DFT results

Compound & Space group & System & Functional & Remark & Result & measured \\
\hline
cubic NaAg$_3$ZrS$_4$ & P$\bar{4}$3m & - & DFT-HSE06 & - & min. optical phonon freq. at Γ (imag. as negative) 41.32 cm-1 & - \\
trigonal Sc$_2$MnIr$_2$Sn & P$\bar{3}$m1 & - & MACE-MPA-0 (machine-learned potential) & - & V/N 17.1 A^3/atom & - \\
trigonal HgZn$_7$Te$_8$ & P3m1 & - & TASK & - & electron effective mass m* 0.15 mₑ & - \\
cubic Zn$_7$Rh & Fm$\bar{3}$m & - & WC & doubtful & density of states within about 0.2 eV of the Fermi energy 0.322 states/eV per atom & - \\
tetragonal Be$_2$MgHgSe$_4$ & I$\bar{4}$ & - & DFT-r2SCAN & - & heat of formation -0.87 eV atom⁻¹ & - \\
tetragonal BaNiSn$_2$Ge & I4mm & - & HISS & - & density of states within about 0.2 eV of the Fermi energy 0.283 states/eV per atom & - \\
tetragonal AgZn$_2$AlS$_4$ & I$\bar{4}$2m & - & DFT-r2SCAN & without LO-TO splitting & highest Γ-point phonon frequency 447 cm-1 & - \\
monoclinic MgZnPb$_2$Br$_8$ & C2/m & uniaxially strained by -4.5% along [010] & r2SCAN+D3(BJ) & - & strain-induced change in total energy 8.145 meV per atom; longitudinal stress in uniaxial tension (+) or compression (−) -1.984 GPa & - \\
orthorhombic Rb$_2$VCl$_3$F & Immm & - & CHGNet 0.3.0 (machine-learned potential) & not the ground state; without LO-TO splitting & highest Γ-point phonon frequency 311 cm-1 & - \\
Ca2MnO3 & Immm & - & r2SCAN+rVV10 & - & heat of formation -2.82 eV atom⁻¹ & - \\
open-framework silicon (Si24) & - & [010]–[001] shear strain: +1.12% & GFN1-xTB (tight binding) & without LO-TO splitting & highest Γ-point phonon frequency 478 cm-1 & unstrained Si (diamond cubic, Fd-3m): highest zone-centre phonon 520 cm⁻¹ (single crystal, micro-Raman) \\
hexagonal WMoTaC$_3$ & P$\bar{6}$ & at the lattice parameters of WMoCrC$_3$ & DFT-HSE06 & without LO-TO splitting & highest Γ-point phonon frequency 771 cm-1 & - \\